## H9Si3N (P-1)
r²SCAN+rVV10 results
calculated bandgap: 4.4 eV

## TlZnInSe3 (P2_1/m)
r²SCAN+rVV10 results
normalized first moment of the occupied In 5s projected density of states about the VBM: -5.71 eV
per-atom electron population of the occupied In(5p) states: 1.6
per-atom electron population of the occupied Se(4p) states: 4.7
normalized first moment of the occupied Se 4p projected density of states about the VBM: -2.27 eV

## Ti3Si (I4/mmm)
r2SCAN results
remark: metallic, and in good metals electrons carry most of the heat
electronic thermal conductivity from the Wiedemann–Franz law at 300 K: 17 W/m-K
B/G: 1.84
longitudinal sound velocity: 7.22 km/s
S-wave velocity VS: 4.05 km/s
average acoustic velocity: 4.51 km/s
Debye characteristic temperature: 537 K
κph,min: 1.4 W/m-K

## CaY2ScBi4 (P2/m)
r²SCAN+rVV10 results
centroid of the occupied Bi 6p PDOS (EF = 0): -1.64 eV

## La8AuZn2 (C2/m)
r2SCAN results
imaginary dielectric function ε2 (interband only) at 3 eV: 8.3
imaginary dielectric function ε2 (interband only) at 5 eV: 5.0

## Ba2LaGaTe5 (Cmc2_1)
r²SCAN+rVV10 results
⟨V_Bader⟩(Ba): 28.6 Å3
⟨V_Bader⟩(La): 23.5 Å3
⟨V_Bader⟩(Ga): 18.5 Å3
⟨V_Bader⟩(Te): 46.2 Å3

## Ta4FeCu (P4/mcc)
r2SCAN results
resistivity–mean free path product along the worst axis: 25.8 ×10⁻¹⁶ Ω m²

## Pb2PaMoO6 (C2/m)
HSE06 results
calculated smallest direct band-gap energy Eg,dir: 1.09 eV

## Ti4VIn3 (P4/mmm)
r2SCAN results
avg. Bader charge (Ti): 0.78 e
avg. Bader charge (V): -0.48 e
avg. Bader charge (In): -0.88 e

## WMoSe2S2 (P-6m2)
HSE06 results
calculated smallest direct band-gap energy Eg,dir: 0.89 eV
calculated band gap in the presence of spin-orbit coupling: 0.60 eV
calculated SOC-corrected minimum direct gap: 0.60 eV
expt.: WMoSe2S2 (alloy, P63/mmc): optical gap = 1.74 eV (nanostructure, UV-Vis absorbance)

## La12Co6Ga (Im-3)
r2SCAN results
avg. Bader charge (La): 0.85 e
avg. Bader charge (Co): -1.31 e
avg. Bader charge (Ga): -1.74 e

## Mn2FeAl (Pmmm)
r2SCAN results
nearest-neighbour Mn–Al distance: 2.63 Å
nearest-neighbour Mn–Fe distance: 2.63 Å